At the r²SCAN level, CuIn2SnO6 (P-6m2) (at 10 GPa) (remark: doubtful: the average over energy may be far from the value at the Fermi level itself, and can even change the other way) shows a density of states within about 0.2 eV of the Fermi level of 0.104 states/eV per atom and a spin polarisation near the Fermi level of -42.25 %.
At the rev-vdW-DF2 level, WVSeTe3 (P3m1) shows a density of states within about 0.2 eV of the Fermi level of 0.337 states/eV per atom, a spin polarisation near the Fermi level of -43.12 % and a largest spin moment on one atom of 0.801 μB.
At the GGA-PBE level, ZrTiGe2Si2 (F222) shows a density of states within about 0.2 eV of the Fermi level of 0.361 states/eV per atom.
At the GGA-PBEsol level, TaTi$_4$C$_5$ (R$\bar{3}$m, #166) ((0001) biaxial strain, ε = +0.75%) shows a density of states within about 0.2 eV of the Fermi level of 0.218 states/eV per atom, an energy relative to the unstrained cell of 2.052 meV/atom and a mean in-plane stress, positive in tension of 4.396 GPa.
According to LDA, Al$_4$NbRu$_5$ (P4/m, #83) ([110]–[001] shear strain: +4.5%) has a density of states within about 0.2 eV of the Fermi level of 0.573 states/eV per atom.
According to LAK, cubic Mg$_2$Sn has a density of states within about 0.2 eV of the Fermi level of 0.062 states/eV per atom.
At the GGA-PBEsol level, Fe$_2$CoPd$_5$ (P4/mmm, #123) shows a density of states within about 0.2 eV of the Fermi level of 0.712 states/eV per atom, a spin polarisation near the Fermi level of -55.90 % and a largest spin moment on one atom of 3.107 μB.
According to WC, MnVP$_2$ (P$\bar{3}$m1, #164) has a density of states within about 0.2 eV of the Fermi level of 0.735 states/eV per atom, a mean Fermi velocity of 2.533 10⁵ m/s, a spin polarisation near the Fermi level of 10.89 % and a largest spin moment on one atom of 1.354 μB.
At the LDA level, ZrCl$_3$ (P6$_3$/mcm, #193) ((10$\bar{1}$0) biaxial strain, ε = -3.6%) (remark: doubtful: the average over energy may be far from the value at the Fermi level itself, and can even change the other way) shows a density of states within about 0.2 eV of the Fermi level of 0.334 states/eV per atom.
At the GGA-PBEsol level, CaAgZn (C2/m) (+0.75% biaxial strain in the (001) plane) shows a density of states within about 0.2 eV of the Fermi level of 0.556 states/eV per atom, an energy relative to the unstrained cell of 0.443 meV/atom and a mean in-plane stress, positive in tension of 0.685 GPa.
Experimentally, Fe0.5Co0.5 (alloy) has an ordered moment of 2.9 μB (for Fe, neutron diffraction). At the SCAN level, CoFe (Cmmm, #65) shows a density of states within about 0.2 eV of the Fermi level of 0.485 states/eV per atom, a mean Fermi velocity of 5.726 10⁵ m/s, a spin polarisation near the Fermi level of -43.57 % and a largest spin moment on one atom of 2.781 μB.
According to PW91, Nb$_2$SiS (Imm2, #44) (at the lattice parameters of Nb$_2$GeS) (remark: doubtful) has a density of states within about 0.2 eV of the Fermi level of 0.193 states/eV per atom.
Measurements on Co (cubic close-packed (fcc), nanocrystalline, Fm-3m) find an ordered moment of 1.8 μB (film, 21.6 nm, for Co, 300 K, SQUID magnetometry). At the SCAN level, β-Co shows a density of states within about 0.2 eV of the Fermi level of 0.594 states/eV per atom, a mean Fermi velocity of 5.462 10⁵ m/s, a spin polarisation near the Fermi level of -56.87 % and a largest spin moment on one atom of 1.856 μB.
According to GGA-PBEsol, GeS (P6$_3$/mmc, #194) has a density of states within about 0.2 eV of the Fermi level of 0.143 states/eV per atom.
According to GGA-PBE, SiGe7 (Cm) has a density of states within about 0.2 eV of the Fermi level of 0.024 states/eV per atom.
At the r²SCAN+rVV10 level, Pb2TiTaO6 (P4/mmm) shows a density of states within about 0.2 eV of the Fermi level of 0.299 states/eV per atom.
According to optB88-vdW, W2AuAl5 (P4/mmm) (+0.5% biaxial strain in the (001) plane) (remark: doubtful) has a density of states within about 0.2 eV of the Fermi level of 0.191 states/eV per atom.
At the AM05 level, Ti$_3$NiSi$_4$ (Pmm2, #25) shows a density of states within about 0.2 eV of the Fermi level of 0.565 states/eV per atom.
At the r²SCAN level, Si$_4$CGe$_3$ (Amm2, #38) (+1.6% axial strain along [010] at fixed cross-section) (remark: doubtful) shows a density of states within about 0.2 eV of the Fermi level of 0.097 states/eV per atom.
At the GGA-PBEsol level, Sr$_2$FeNbO$_6$ (P4/mmm, #123) (at the lattice parameters of Ba$_2$FeNbO$_6$) shows a density of states within about 0.2 eV of the Fermi level of 0.245 states/eV per atom, a spin polarisation near the Fermi level of -45.61 % and a largest spin moment on one atom of 3.360 μB.
According to GGA-PBE, AlB2-type YB2 (P6/mmm) (+2% biaxial strain in the (0001) plane) has a density of states within about 0.2 eV of the Fermi level of 0.313 states/eV per atom, a mean Fermi velocity of 6.042 10⁵ m/s, an energy relative to the unstrained cell of 10.98 meV/atom and a mean in-plane stress, positive in tension of 7.281 GPa.
According to rVV10, ZrSi (Fm-3m) has a density of states within about 0.2 eV of the Fermi level of 0.253 states/eV per atom, a mean Fermi velocity of 4.365 10⁵ m/s, a shear modulus (Hill average) of 46.22 GPa, a Young's modulus (Hill average) of 121.7 GPa, an elastic constant C11 of 259.6 GPa and an elastic constant C12 of 35.36 GPa.
At the TPSS level, Cu4InBi (P-6m2) shows a density of states within about 0.2 eV of the Fermi level of 0.315 states/eV per atom.
At the LAK level, NbW$_2$Mo (Pmmm, #47) ((001) biaxial strain, ε = -1.5%) shows a density of states within about 0.2 eV of the Fermi level of 0.387 states/eV per atom and a mean Fermi velocity of 7.799 10⁵ m/s.
According to vdW-DF-cx, Ag2ClI (Amm2) (remark: doubtful) has a density of states within about 0.2 eV of the Fermi level of 0.033 states/eV per atom.
According to LDA (VWN), MnAg (R-3m) (on the lattice of MnCu) has a density of states within about 0.2 eV of the Fermi level of 1.231 states/eV per atom, a mean Fermi velocity of 3.369 10⁵ m/s and a largest spin moment on one atom of 0.000 μB.
According to GGA-PBE, Hf$_2$ZrMoC$_4$ (C2/m, #12) has a density of states within about 0.2 eV of the Fermi level of 0.361 states/eV per atom.
Measurements on Co2B (I4/mcm) find an ordered moment of 0.76 μB (tetragonal I4/mcm, for Co, magnetization). At the GGA-PBEsol level, Co2B (I4/mcm) shows a density of states within about 0.2 eV of the Fermi level of 1.064 states/eV per atom, a spin polarisation near the Fermi level of -49.62 % and a largest spin moment on one atom of 0.902 μB.
At the LDA level, Zr2TiSSe5 (Cm) (-1% uniaxial strain along [010]) shows a density of states within about 0.2 eV of the Fermi level of 0.136 states/eV per atom.
According to r²SCAN+rVV10, FeBN2 (P-3m1) (at 2 GPa) has a density of states within about 0.2 eV of the Fermi level of 0.421 states/eV per atom.
At the rev-vdW-DF2 level, a free-standing 2D crystal of NbSe$_2$ shows a density of states within about 0.2 eV of the Fermi level of 0.920 states/eV per atom and a mean in-plane Young's modulus of the sheet of 78.94 N/m.
At the r²SCAN level, Ni$_2$In$_3$ (P$\bar{3}$m1, #164) shows a density of states within about 0.2 eV of the Fermi level of 0.302 states/eV per atom.